{"formula": "trigonal ordered Mg₀.₅Zn₀.₅Te (112̄0)", "sg": "P3m1", "case": "slab thickness = 6.7 Å", "xc": "HSE06@PBE", "valence band maximum below the vacuum level [eV]": 6.12}
{"formula": "ordered W₀.₅Mo₀.₅Te₂", "case": "isolated sheet", "xc": "DFT-PBEsol", "valence band maximum below the vacuum level [eV]": 4.85}
{"formula": "orthorhombic ordered Sb₂S₁.₅Se₁.₅", "sg": "Pmc2₁", "case": "isolated sheet, layer count 2", "xc": "r2SCAN+D4", "remark": "doubtful", "valence band maximum below the vacuum level [eV]": 5.21}
{"formula": "greenockite (CdS)", "case": "(112̄0) slab, slab thickness = 12.6 Å", "observed": "CdS (P63mc): ionisation energy 7.26 eV (photoemission)", "xc": "DFT (r2SCAN)", "valence band maximum below the vacuum level [eV]": 6.34}
{"formula": "rhombohedral ordered In₀.₅Ga₀.₅Se₀.₅Te₀.₅", "sg": "R3m", "case": "isolated sheet, layer count 2", "xc": "r2SCAN+D3(BJ)", "remark": "doubtful", "valence band maximum below the vacuum level [eV]": 4.97}
{"formula": "monoclinic AuLi₃H₄O₄", "sg": "Cm", "case": "isolated sheet, layer count 2", "xc": "PBE0@PBE", "remark": "doubtful", "valence band maximum below the vacuum level [eV]": 4.89}
{"formula": "trigonal ordered InAs₀.₅Sb₀.₅ (112̄0)", "sg": "P3m1", "case": "slab thickness = 4.5 Å", "xc": "HSEsol", "valence band maximum below the vacuum level [eV]": 5.61}
{"formula": "B1 NaH (110)", "case": "slab thickness = 3.4 Å", "xc": "revPBE", "valence band maximum below the vacuum level [eV]": 4.19}
{"formula": "trigonal ordered In₀.₅Ga₀.₂₅Al₀.₂₅N (112̄0)", "sg": "P3m1", "case": "slab thickness = 5.1 Å", "xc": "HSE06@PBE", "valence band maximum below the vacuum level [eV]": 6.02}
{"formula": "In3Al2P3As2", "sg": "Cm", "case": "(010) surface, 4.1 Å film", "xc": "DFT-PBEsol", "valence band maximum below the vacuum level [eV]": 5.51}
{"formula": "rhombohedral CrSiTe₃", "sg": "R3̄", "case": "isolated sheet, layer count 2", "xc": "vdW-DF-cx", "valence band maximum below the vacuum level [eV]": 5.07}
{"formula": "trigonal ordered Ga₀.₅Al₀.₅N (112̄0)", "sg": "P3m1", "case": "slab thickness = 4.8 Å", "xc": "RPBE", "valence band maximum below the vacuum level [eV]": 5.30}